DFT results

Task: estimate the PET-OMat-S (machine-learned potential) result for Hg2U (space group P6/mmm, hexagonal).
Answer: cell volume per atom 23 Å³ per atom
When Hg2U (P6/mmm) is measured, the volume is 23.00 Å³/atom (diffraction).

Q: What does HSE06 give for GaNiLaSi (space group Cmcm, orthorhombic)?
A: The heat of formation is -0.8 eV/atom.

Task: estimate the r²SCAN0 result for HoLiO2 (space group R-3m, rhombohedral).
Answer: cell volume per atom 12 Å³ per atom

Q: What does r²SCAN+rVV10 give for Fe2O (space group P-3m1, trigonal)?
A: The computed energy gap is 0.0 eV.